DFT results

Formula; Space group; Case; Functional; Remark; Result; expt.
beta-GaS; P63/mmc; +3.38% shear strain between [1-100] and [11-20]; PET-OMat-S+D3(BJ) (machine-learned potential); -; lowest ω_opt(Γ) (< 0 if imaginary) 24.26 cm-1; -
Ba4SSe3; P4/mmm; -; PET-OMAD-S (machine-learned potential); -; ΔE_f -2.0 eV atom⁻¹; -
SnFeMnV; F-43m; -; SCAN; doubtful: a missing or small moment may come from starting with too little spin, or none; ΔE_f 0.0 eV atom⁻¹; -
ZnRuBa2O6; Fm-3m; +2% uniaxial deformation along [111], cell otherwise fixed; PBEsol+SOC; not the ground state; calculated energy band gap 0.0 eV; -
LuAlWO6; P312; on the lattice of LaAlWO6; Hartree-Fock; -; calculated direct band gap 12.77 eV; -
Ta3W2Mo; Cmm2; -; HISS; -; calculated energy band gap 0.0 eV; -
Tl3TeBr; C2/m; +1.5% biaxial strain in the (100) plane; r²SCAN; -; calculated direct band gap 0.963 eV; -
SrSbBiO6; P312; -; r²SCAN; -; CBM effective mass 0.47 m0; -
InRh2Ti; P4/mmm; -; PET-MAD-S 1.6 (machine-learned potential); doubtful: it relaxed to a cell whose proportions differ from the given one's by over 8%; ΔE_f -0.8 eV atom⁻¹; -
TaTi4VC3; P3m1; -; PET-OMat-S (machine-learned potential); -; lowest ω_opt(Γ) (< 0 if imaginary) 34.08 cm-1; -
Fe10SiGe; C2/m; -; SevenNet-l3i5 (machine-learned potential); -; "isotropic shear modulus μ (Hill approximation) 60.38 GPa; VRH-averaged elastic modulus E 163.1 GPa; highest zone-center phonon frequency of the computed cell 329.8 cm-1; energy of mixing ΔE_mix (reference states: Fe5Si and Fe5Ge, both in space group P-3m1) 0.736 meV/atom; Poisson's ratio from the Hill-averaged bulk and shear moduli 0.351; polycrystalline longitudinal sound velocity 5.734 km/s"; -
GaInSe2; Pmn2_1; -; r²SCAN; -; calculated direct band gap 1.611 eV; -
NaZnSeH; R-3m; -; GGA-PBEsol; -; low-frequency dielectric constant 10; -
double perovskite TaAlSr2O6; -; -; GAM; -; ΔE_f -2.6 eV atom⁻¹; -
GaAlIn2Sc8; Imm2; -; HSE; -; bulk elastic modulus 74 GPa; -
MgLiKTe2; I-4m2; -; GGA-PBEsol; without LO-TO splitting; highest phonon wavenumber at q = 0 (without LO–TO splitting) 322 cm-1; -
GaNa4I5; I4/m; -; HSE; -; "calculated direct band gap 3.389 eV; harmonic average of the effective mass of holes over crystal directions 0.537 m0"; -
NbTa2AsB2; Amm2; at the lattice parameters of Ta2NbAsP2; HSE; without LO-TO splitting; highest phonon wavenumber at q = 0 (without LO–TO splitting) 444 cm-1; -
CuFeN; P4/nmm; at p = 12 GPa; r²SCAN; -; "density of states N(E) averaged over approximately E_F ± 0.2 eV 0.508 states/eV per atom; degree of spin polarisation around E_F -16.59 %; largest local spin magnetic moment μ_spin 3.010 μB"; -
CaYAuAg; F-43m; -; GGA-PBEsol; without LO-TO splitting; highest phonon wavenumber at q = 0 (without LO–TO splitting) 200 cm-1; -
zinc-blende SiGe; -; +3.6% uniaxial deformation along [001], cell otherwise fixed; PET-OMAD-S (machine-learned potential); -; "E(ε) − E(0) 10.31 meV/atom; uniaxial stress (tension positive) 4.296 GPa"; -
Zn2HgCdSe4; P3m1; at p = 6 GPa; HSE; -; lowest ω_opt(Γ) (< 0 if imaginary) 13.00 cm-1; -
AlGaB3N5; R3m; -; r²SCAN+D4; -; low-frequency dielectric constant 10; -
PtPdSc2Ca; Cmcm; -; r²SCAN; -; atomic volume 23 Å^3/atom; -
RbAuC2; P4/mmm; on the lattice of KAuC2; HSE06+BSE; -; binding energy E_b of the lowest-energy direct exciton 0.731 eV; -
SnTlAgCl5F; P1; -; rVV10; -; atomic volume 26 Å^3/atom; -
Ga3Sc2La; P4/mmm; -; PET-OMAD-S (machine-learned potential); -; bulk elastic modulus 71 GPa; -
MoNi3Al2; P4/mmm; -; WC; -; calculated energy band gap 0.0 eV; -
PbZr3Sr4O12; P-1; -; HSE; doubtful: it includes the strain energy of another functional's geometry; energy of mixing ΔE_mix (reference states: SrZrO3 and SrPbO3, both in space group Pnma) 0.244 meV/atom; -
NiCoZn2; C2/m; -; DFT-LDA; -; net magnetic moment μ 0.3 μ_B/atom; -
GaAl3Au4Mg4; P-43m; -; HSE; -; atomic volume 20 Å^3/atom; -
CoB; Pnma; biaxial ε_∥ = -1.5%, (010) plane; BLYP; -; atomic volume 8 Å^3/atom; unstrained CoB (Pnma): volume 7.86 Å³/atom (diffraction)